Calculated properties

Crystal	Symmetry	System	Theory	Remark	Highest zone-center phonon [cm⁻¹]	experimental value
Be2SSe	I-42d	at 15 GPa	r2SCAN	without LO-TO splitting	721	-
Na2MgC2O6	R-3	-	PBEsol	without LO-TO splitting	1438	-
cubic CaYAuAg	F-43m	-	HSE06	without LO-TO splitting	198	-
tetragonal Nb₈Mn	I4/mmm	-	PBEsol	without LO-TO splitting	229	-
PbGe2Te3	Cm	-	rev-vdW-DF2	without LO-TO splitting	146	-
tetragonal Mg₄LaAg	P4/mmm	-	HSE06	without LO-TO splitting	240	-
trigonal BeHg₂STe₂	P3m1	-	PET-OMat-S (machine-learned potential)	without LO-TO splitting	483	-
Cs2NaAsBr6	Fm-3m	-	PBEsol	without LO-TO splitting	190	-
Cd2AlPN4	Pmn21	-	PET-OMat-S (machine-learned potential)	without LO-TO splitting	918	-
CdZn4Se5	R3m	-2.25% biaxial strain in the (0001) plane	HSE06	without LO-TO splitting	247	-
MoPt2-type WPt₂	-	-2.25% uniaxial strain along [100]	r2SCAN	without LO-TO splitting	187	-
rhombohedral MgSc₂O	R3m	-	r2SCAN	without LO-TO splitting	431	-
monoclinic TiZrSnS₆	Cm	+1.6% biaxial strain in the (001) plane, other dimensions held	MACE-MPA-0+D3(BJ) (machine-learned potential)	without LO-TO splitting	329	-
A15 Mo₃Ir	-	at 7.5 GPa	r2SCAN	without LO-TO splitting	289	-
monoclinic In₂SnGeS₄	P2/m	-	PBEsol	without LO-TO splitting	212	-
orthorhombic Cd₂HgZnSTe₃	Amm2	-	LDA	without LO-TO splitting	246	-
orthorhombic La₂AuAg₃	Pmm2	-	PBEsol	without LO-TO splitting	163	-
orthorhombic CsCuSe	Cmcm	-1.2% uniaxial strain along [100]	HSE06	without LO-TO splitting	324	-
TaFeIrAl	F-43m	-	HSE06	without LO-TO splitting	301	-
tetragonal In₂GaAlP₄	I-42m	-	PBEsol	without LO-TO splitting	403	-
rhombohedral Bi	R-3m	-	BEEF-vdW	without LO-TO splitting	106	highest zone-centre phonon = 98 cm⁻¹ (rhombohedral (A7), Raman)
cubic ZrCr₂Mn	F-43m	on the lattice of TiCr2Mn	PBEsol	without LO-TO splitting	310	-
rhombohedral Ga₇P₂As₅	R3m	-	r2SCAN	without LO-TO splitting	374	-
monoclinic Rb₂InLaS₄	P2/m	-	SevenNet-l3i5 (machine-learned potential)	without LO-TO splitting	259	-
tetragonal AlLa₂Y	P4/mmm	on the lattice of MgLa2Y	r2SCAN	without LO-TO splitting	151	-
cinnabar-type HgSe	P3221	+1.5% biaxial strain in the (11-20) plane	rVV10	without LO-TO splitting	199	unstrained HgSe (F-43m): highest zone-centre phonon = 133 cm⁻¹ (90 K, Raman scattering)
rhombohedral YC	R-3m	on the lattice of YB	PET-OMAD-S (machine-learned potential)	without LO-TO splitting	508	-
orthorhombic SrYAuS₃	Cmcm	-	PET-OMat-S (machine-learned potential)	without LO-TO splitting	298	-
tetragonal ordered Sn₀.₅Si₀.₅As	I-42d	-	PET-OMAD-S (machine-learned potential)	without LO-TO splitting	380	-
tetragonal NiCuIn₄	P4/mmm	on the lattice of NiAuIn4	r2SCAN	without LO-TO splitting	165	-
SnCd2Hg2Se5	I-4m2	-	PET-OMat-S (machine-learned potential)	without LO-TO splitting	165	-
hexagonal Ca₃ZnAl₃Ga₂	P-62m	-	PBEsol	without LO-TO splitting	263	-